Simulation summary

Compound  Space group  Case  Functional  Remark  Result  experimental value
chromium selenide (CrSe₂)  P3̄m1, No. 164  +1.5% biaxial strain in (0001), no Poisson relaxation  r²SCAN  -  net spin moment 0.77 Bohr magnetons per atom  -
Mg₂SiSe₆S  -  2D slab, biaxial strain ε_∥ = +0.75%  GGA-PBE  doubtful: the cells may differ in a second way, such as a distortion that only some of them made, so their differences needn't come from the stated change  avg. NN distance r_NN 2.361 Å; vertical distance between the top and bottom atoms 3.393 Å; min. Si–1NN distance 2.267 Å; longest Si bond length in the first coordination shell 2.337 Å  -
barium silver zirconium telluride (BaAg₂ZrTe₄)  Cmm2, No. 35  -  SevenNet-l3i5 (machine-learned potential)  -  volume per atom 35.9 Å³/atom  -
ordered LiTa₀.₅Nb₀.₅O₃  C2, No. 5  +1% uniaxial deformation along [001]  PBE0@PBE  -  calculated energy gap 6.52 eV  -
α-Ti₃AlC₂  -  -  PET-MAD-S 1.6 (machine-learned potential)  -  E_f -0.93 eV per atom  -
InB₂N₂Sb  Cm, No. 8  -  GGA-PBEsol  -  E_f -0.37 eV per atom  -
Ga-I  -  at 8 gigapascals  PET-OMat-S (machine-learned potential)  -  lowest zone-centre optic mode frequency (negative when imaginary) 83.71 cm-1  -
lanthanum copper aluminum oxide (La₄CuAlO₈)  C2/m, No. 12  +1.2% (010) biaxial strain  PBE+U  -  calculated energy gap 1.17 eV  -
PdCo  P-6m2  -  GGA-PBE  -  volume per atom 13.4 Å³/atom  -
ordered MoS₀.₅SeTe₀.₅  P3m1, No. 156  +0.5% (0001) biaxial strain  DFT-LDA  -  lowest zone-centre optic mode frequency (negative when imaginary) 27.98 cm-1  -
platinum cobalt iridium silicide (Pt₂CoIrSi₈)  R3m, No. 160  -  GGA-PBE  -  density of states N(E) averaged over approximately E_F ± 0.4 eV 0.218 states/eV per atom  -
Pb2SSe  C2/m  +2% biaxial strain in the (001) plane  mBJ  -  calculated energy gap 0.94 eV  unstrained PbS0.5Se0.5 (alloy, Fm-3m): band gap 0.33 eV (300 K)
vanadium molybdenum selenide (VMoSe₄)  -  2D slab  GGA-PBE  -  net spin moment 0.13 Bohr magnetons per atom  -
Cd3GeSSe2Te  -  sheet  HSE  -  calculated energy gap 0.00 eV  -
cubic Laves phase NbCr₂  -  -  GGA-PBE  -  volume per atom 13.9 Å³/atom  volume 14.13 Å³/atom (diffraction)
RbSrBr₂I  P4/mmm, No. 123  -  PBE+D3(BJ)  without LO-TO splitting  ω_max(Γ) 180 cm-1  -
rhombohedral KNbO₃  R3m, No. 160  +1.6% biaxial strain in (0001), no Poisson relaxation  GGA-PBE  -  strain energy 4.778 meV per atom; mean in-plane normal stress in the tension-positive convention 3.744 GPa  -
Y₂GeSiO₇  Cm, No. 8  +1.5% uniaxial deformation along [001]  GGA-PBE  -  volume per atom 14.0 Å³/atom  -
ordered AlP₀.₅Sb₀.₅  P4̄m2, No. 115  +2.4% shear deformation between [110] and [001]  HSE06@PBE  -  calculated minimum direct band gap 1.201 eV  -
gadolinium manganese aluminum sulfide (Gd₃MnAlS₇)  P6₃, No. 173  -  PBE+U  -  volume per atom 21.3 Å³/atom  -
MgGeP2  I-42d  on the lattice of MgSiP2  DFT-LDA  -  calculated minimum direct band gap 1.158 eV  unstrained MgGeP2 (sphalerite, F-43m): band gap 2.0 eV
Ni6InAs  P4/mmm  -  GGA-PBEsol  -  volume per atom 11.8 Å³/atom  -
Ag2Cu2Al  Immm  +1.2% biaxial strain in the (100) plane  r²SCAN  -  volume per atom 14.6 Å³/atom  -
YInSiGeO₇  P1, No. 1  -  GGA-PBE  -  crystallographic density D_x 4.707 g/cc; avg. NN distance r_NN 1.788 Å; length of lattice vector a 4.863 Å; unit-cell edge length b 5.618 Å; c-axis lattice parameter 5.690 Å; average of the 6 shortest interatomic distances from the Y site 2.292 Å  -
titanium vanadium oxide (TiVO₄)  I4̄m2, No. 119  -  GGA-PBE  -  net spin moment 0.17 Bohr magnetons per atom  -
HfZr3C4  Pm-3m  +2.4% biaxial strain in the (110) plane, other dimensions held  GGA-PBEsol  -  avg. NN distance r_NN 2.355 Å; min. C–1NN distance 2.355 Å; longest C bond length in the first coordination shell 2.383 Å  -
tungsten oxide (WO₃)  Pm3̄m, No. 221  -2.4% uniaxial deformation along [111]  MACE-MPA-0 (machine-learned potential)  -  lowest zone-centre optic mode frequency (negative when imaginary) -93.28 cm-1  -
strontium tin oxide (SrSnO₂)  P2₁/m, No. 11  -  GGA-PBE  -  m_h* (harmonic average over directions) 2.837 mₑ  -
calcium zinc tungsten oxide (CaZnW₂O₈)  P2, No. 3  -  DFT-LDA  -  m_h* (harmonic average over directions) 2.518 mₑ  -
magnesium zinc oxide (MgZn₂O₃)  Cm, No. 8  +3.6% biaxial strain in (100), no Poisson relaxation  DFT-LDA  -  CBM effective mass 0.21 mₑ  -
cubic ZnSe  -  -  HSE  -  calculated minimum direct band gap 2.104 eV  band gap 2.58 eV (298 K, direct)
ordered GaP₀.₄As₀.₄Sb₀.₂  Imm2, No. 44  -  GGA-PBEsol  -  m_h* (harmonic average over directions) 0.101 mₑ; Voigt–Reuss–Hill shear modulus 42.93 GPa; Young's modulus (Voigt–Reuss–Hill average) 107.0 GPa; Voigt-Reuss-Hill Poisson ratio ν_VRH 0.247; calculated Vickers hardness (empirical relation) 6.482 GPa  -